Calculated properties

Within r²SCAN+rVV10, CuHgZnAlTe4 (space group I-4) is found to have a mean atomic volume of 29.0 Å^3/atom.
Within r2SCAN meta-GGA, Ni2InPb2Bi4 (space group Pmn21) is found to have a mean atomic volume of 28.4 Å^3/atom.
Within r²SCAN+rVV10, SnHgCuCsS4 (space group C2) is found to have a mean atomic volume of 28.3 Å^3/atom.
Within r2SCAN meta-GGA, AuPt4IrNi26Ge30BSb (space group Pm) is found to have a mean atomic volume of 13.9 Å^3/atom.
Within r2SCAN meta-GGA, Pt2SbTe3 (space group P-3m1) is found to have a mean atomic volume of 25.1 Å^3/atom.
Within r2SCAN meta-GGA, AuPt15Ni16Ge7Si24B (space group P1) is found to have a mean atomic volume of 13.8 Å^3/atom.
L12 Al3Ti was studied in GGA-PBEsol, where its mean atomic volume equals 15.4 Å^3/atom.
Within HSE06 hybrid DFT, MnSiN2 (space group Pna2_1) is found to have a mean atomic volume of 10.8 Å^3/atom. In the lab, MnSiN2 (Pna21) shows a volume of 10.83 Å³/atom (diffraction).
Within r2SCAN meta-GGA, Ga3Ni3Ge4 (space group Im-3m) is found to have a mean atomic volume of 14.9 Å^3/atom.
Within r2SCAN meta-GGA, AlNi (space group Pnma) is found to have a mean atomic volume of 11.9 Å^3/atom. In the lab, AlNi (Pm-3m) shows a volume of 11.96 Å³/atom (diffraction).
CdN2H6Cl2 (space group C2/m) was studied in r²SCAN+rVV10, where its mean atomic volume equals 11.8 Å^3/atom.
Sn18Hf29 (space group R32) (spin polarisation off) was studied in r2SCAN meta-GGA, where its mean atomic volume equals 22.1 Å^3/atom.
Cs3Rb12Ga(BF4)Br9Cl6 (space group R3m) was studied in r²SCAN+rVV10, where its mean atomic volume equals 35.2 Å^3/atom.
Mo6PuS8 (space group R-3) was studied in r2SCAN meta-GGA, where its mean atomic volume equals 18.4 Å^3/atom.
Within r²SCAN+rVV10, VO2F·H2O (space group Pc) is found to have a mean atomic volume of 9.4 Å^3/atom.
Al7ZnRu5 (space group P-1) was studied in r2SCAN meta-GGA, where its mean atomic volume equals 13.5 Å^3/atom.